Simulation summary

## In2GaAlSe6 in #8
DFT-PBEsol results
mean atomic volume: 24.2 Å³/atom

## YPtSb in F-43m
optB88-vdW results
mean atomic volume: 24.5 Å³/atom
experiment: volume 23.05 Å³/atom (diffraction)